Calculated properties

Within DFT (PBEsol), B33 PdZr is found to have a density of electronic states g(E) within roughly 0.2 eV on either side of the Fermi level of 0.755 states/eV per atom and a Fermi velocity averaged over the Fermi surface of 2.886 10⁵ m/s.
Within PET-OMAD-S (machine-learned potential), Ga<sub>2</sub>AsBi (I-42d, No. 122) is found to have a bulk modulus B of 50 GPa.
Within RPA@r2SCAN, Li<sub>2</sub>O (P4<sub>2</sub>/mnm, No. 136) is found to have an E<sub>form</sub> of -1.97 eV atom⁻¹. In experiments on Li2O (fluorite type, Fm-3m), the formation enthalpy is -142.4 kcal/mol (298 K).
Ni<sub>7</sub>Mn (Fm-3m, No. 225) (biaxially strained by -2.25% in the (001) plane) was studied in DFT (LDA), where its density of electronic states g(E) within roughly 0.2 eV on either side of the Fermi level equals 1.467 states/eV per atom, its spin polarisation in the vicinity of the Fermi level equals -42.74 % and its maximum local spin moment equals 2.960 Bohr magnetons.
Within DFT (r2SCAN), NaCl<sub>2</sub>F (P4/mmm, No. 123) is found to have a lowest zone-center optical phonon frequency (negative if imaginary) of 58.42 cm^-1, a mean electronic dielectric constant ε<sub>∞</sub> of 2.816, a directionally averaged long-wavelength refractive index of 1.678 and a birefringence (n<sub>e</sub> − n<sub>o</sub>) of 0.609.
cubic LaH<sub>2</sub> was studied in SevenNet-l3i5 (machine-learned potential), where its E<sub>form</sub> equals -0.63 eV atom⁻¹. When it is measured, the formation enthalpy is -208 kJ/mol (roughly).
RhAgS<sub>2</sub> (R-3m, No. 166) was studied in DFT (r2SCAN), where its average volume per atom equals 19.3 Å³/atom.
PtPdRb<sub>4</sub>H<sub>4</sub> (Cmmm, No. 65) was studied in optB88-vdW, where its effective mass of electrons equals 0.33 mₑ.
Within HISS, SiO<sub>2</sub> (C2, No. 5) is found to have a calculated band gap of 8.40 eV. In experiments on SiO2 (amorphous, fused silica), the band gap is 9.0 eV (298 K).
Within hybrid DFT (HSE06), MoNa<sub>2</sub>OF<sub>5</sub> (I4mm, No. 107) is found to have an average volume per atom of 17.5 Å³/atom.
Within PBEsol+D3, LiGaSSe (I212121) is found to have an average volume per atom of 20.8 Å³/atom.
Within DFT (PBEsol), NaSr2LiCl6 (R3) is found to have a lowest zone-center optical phonon frequency (negative if imaginary) of 75.94 cm^-1, a mean electronic dielectric constant ε<sub>∞</sub> of 2.769, a directionally averaged long-wavelength refractive index of 1.664 and a birefringence (n<sub>e</sub> − n<sub>o</sub>) of -0.009.
Within DFT (r2SCAN), KLiO (Cmce) (+0.75% shear strain between [100] and [010]) (remark: without LO-TO splitting) is found to have a maximum zone-center phonon frequency (no LO-TO splitting) of 677 cm^-1.
InGa3SbAs3 (Pm) was studied in hybrid DFT (HSE06), where its orientationally averaged effective hole mass (harmonic average) equals 0.108 mₑ and its InGa<sub>3</sub>Sb<sub>4</sub>–InGa<sub>3</sub>As<sub>4</sub> mixing energy (Pm endmembers as reference) equals 5.284 meV atom⁻¹.
Ga<sub>6</sub>InAs<sub>5</sub>Sb<sub>2</sub> (Imm2, No. 44) (at a pressure of 3 GPa) was studied in DFT (PBEsol) (remark: without LO-TO splitting), where its maximum zone-center phonon frequency (no LO-TO splitting) equals 271 cm^-1.
Mo3Rh (Pm-3n) (on the lattice of Nb3Rh) was studied in TM, where its calculated band gap equals 0.00 eV.
GaCuYCa (F-43m, No. 216) was studied in DFT (r2SCAN) (remark: doubtful), where its bulk resistivity at room temperature equals 48.1 μΩ·cm.
AlZnBa<sub>2</sub> (P4/mmm, No. 123) was studied in PET-OMat-S (machine-learned potential), where its elastic constant C<sub>44</sub> equals 18.63 GPa, its ν (Hill average) equals 0.240, its polycrystalline longitudinal elastic wave velocity v<sub>l</sub> equals 3.046 km/s, its transverse wave speed c<sub>T</sub> in a polycrystalline solid equals 1.781 km/s and its Debye temperature Θ<sub>D</sub> from the average sound velocity equals 178.8 K.
Hf3ZrS8 (P2/m) was studied in DFT (r2SCAN) (remark: doubtful: two programs disagree under PBEsol), where its average volume per atom equals 22.3 Å³/atom.
rock-salt InP (Fm-3m) (-1% biaxial strain in the (110) plane) was studied in vdW-DF-C09, where its lowest zone-center optical phonon frequency (negative if imaginary) equals 170.8 cm^-1.
Within DFT (r2SCAN), SrCaBi3 (C2/c) is found to have a density of electronic states g(E) within roughly 0.4 eV on either side of the Fermi level of 0.396 states/eV per atom, a Voigt–Reuss–Hill shear modulus of 16.14 GPa, an E<sub>VRH</sub> of 42.58 GPa, a highest Γ-point phonon frequency of the simulation cell of 153.1 cm^-1, a Ca<sub>2</sub>Bi<sub>3</sub>–Sr<sub>2</sub>Bi<sub>3</sub> mixing energy (Immm endmembers as reference) of 9.519 meV atom⁻¹ and a ν (Hill average) of 0.319.
Within DFT (r2SCAN), SnCsFBr<sub>2</sub> (P2<sub>1</sub>/m, No. 11) (at a pressure of 3 GPa) is found to have a lowest zone-center optical phonon frequency (negative if imaginary) of 42.46 cm^-1.
Mo<sub>4</sub>Ta (R-3m, No. 166) was studied in HISS, where its calculated band gap equals 0.00 eV.
Within HSE06+D3, Ga<sub>2</sub>Zn<sub>2</sub>S<sub>5</sub> (P-3m1, No. 164) is found to have a lowest zone-center optical phonon frequency (negative if imaginary) of -71.24 cm^-1.
Within PET-OMat-S (machine-learned potential), MoW<sub>2</sub>ZrSi<sub>8</sub> (Pmmm, No. 47) is found to have a Voigt–Reuss–Hill shear modulus of 136.9 GPa, an E<sub>VRH</sub> of 327.6 GPa, a ν (Hill average) of 0.197, a polycrystalline longitudinal elastic wave velocity v<sub>l</sub> of 6.933 km/s, a transverse wave speed c<sub>T</sub> in a polycrystalline solid of 4.260 km/s and a Debye temperature Θ<sub>D</sub> from the average sound velocity of 576.6 K.
GaOsZr (P-62m, No. 189) was studied in DFT (PBEsol), where its average volume per atom equals 16.2 Å³/atom.
Zn<sub>2</sub>Cd<sub>3</sub>Se<sub>2</sub>S<sub>2</sub>Te (Imm2, No. 44) was studied in PBEsol0, where its calculated band gap equals 1.99 eV.
Within r2SCAN+D4, AgLaCs<sub>2</sub>I<sub>6</sub> (P-3m1, No. 164) is found to have an E<sub>form</sub> of -1.70 eV atom⁻¹.
Within SG4, AlHf<sub>2</sub>Si<sub>2</sub> (Immm, No. 71) (biaxially strained by +0.8% in the (010) plane) is found to have a density of electronic states g(E) within roughly 0.2 eV on either side of the Fermi level of 0.410 states/eV per atom, an E<sub>strain</sub> of 1.707 meV atom⁻¹ and an avg. in-plane stress (+ = tension) of 2.068 GPa.
Within PET-MAD-S 1.6 (machine-learned potential), Cd2STe (P-4m2) (+3.6% uniaxial strain along [100]) is found to have an E<sub>strain</sub> of 4.271 meV atom⁻¹ and a σ (uniaxial, tension positive) of 1.362 GPa.
hexagonal BN (sheared by +2.4% between the [11-20] and [0001] axes) was studied in r2SCAN+rVV10, where its lowest zone-center optical phonon frequency (negative if imaginary) equals 52.11 cm^-1.
SnBi<sub>2</sub>PbO<sub>6</sub> (R3, No. 146) was studied in HLE17 (remark: doubtful), where its orientationally averaged effective hole mass (harmonic average) equals 1.697 mₑ.